Computed values

cubic perovskite CsPbI3 by DFT-PBEsol -> volume 49.0 Å³ per atom [experimental value: CsPbI3 (Pnma): volume = 44.51 Å³/atom (295 K, diffraction)]
rhombohedral ordered MgSn0.5Si0.5O3 [R3, rhombohedral], +3% strain applied along the [0001] axis by rigid-ion Morse (force field) -> volume 10.5 Å³ per atom
Sr2HfNbO6 [P4/mmm], at 9 GPa by r2SCAN+D3(BJ)-ATM -> volume 12.9 Å³ per atom
B2 CoTi [Pm-3m] by DFT-PBE -> volume 13.2 Å³ per atom